| crystal | symmetry | system | method | remark | result | expt. |
|---|---|---|---|---|---|---|
| rhombohedral GeSb₂Te₄ | R3m | - | PET-MAD-S 1.6 (machine-learned potential) | doubtful: it includes the strain energy of another functional's geometry | total energy with respect to the R-3m structure -138.0 meV/atom | - |
| tetragonal SnWO₅ | I4mm | - | DFT-r2SCAN | doubtful: it includes the strain energy of another functional's geometry | formation energy per atom -1.9 eV/atom | - |
| monoclinic MoReTe₄ | Cm | +0.75% shear deformation between [010] and [100] | DFT (LDA) | - | electronic density of states near the Fermi level (within about 0.2 eV) 0.444 states/eV per atom | - |
| WMoTe4 | - | sheet | DFT-PBE | - | average nearest-neighbor distance ⟨dNN⟩ 2.740 Å; thickness excluding van der Waals radii 3.626 Å; a-axis length 3.562 Å; b 6.170 Å; avg. NN distance at the Te site (3 neighbors) 2.741 Å | - |
| perovskite YGaO3 | Pnma | - | TPSS | - | calculated band-gap energy 4.2 eV | - |
| tetragonal Al₂InN₃ | I4/mmm | - | DFT-PBE | - | average volume per atom 10 Å^3/atom | - |
| beta-AgAlO₂ | - | at a pressure of 8 GPa | PBE+D3(BJ) | - | average volume per atom 12 Å^3/atom | AgAlO2 (Pna21) at ambient pressure: volume = 12.73 Å³/atom (diffraction) |
| trigonal Ti₃Mo₃C₂P₄ | P-3m1 | - | PET-OMAD-S (machine-learned potential) | - | average volume per atom 13 Å^3/atom | - |
| ScIn3O6 | P-3m1 | +1.6% uniaxial strain along [11-20] | SevenNet-0+D3(BJ) (machine-learned potential) | - | average volume per atom 13 Å^3/atom | - |
| orthorhombic RbAuSe | Cmcm | - | PET-OMAD-S (machine-learned potential) | - | average volume per atom 32 Å^3/atom | volume = 31.76 Å³/atom (diffraction) |
| YAl2BN4 | P3m1 | - | rev-vdW-DF2 | - | formation energy per atom -0.6 eV/atom | - |
| monoclinic ordered In₀.₅Ga₀.₂₅Al₀.₂₅As | Pm | (100)-plane biaxial strain: +3%, cell clamped out of plane | DFT-HSE06 | - | calculated direct band gap 0.387 eV | - |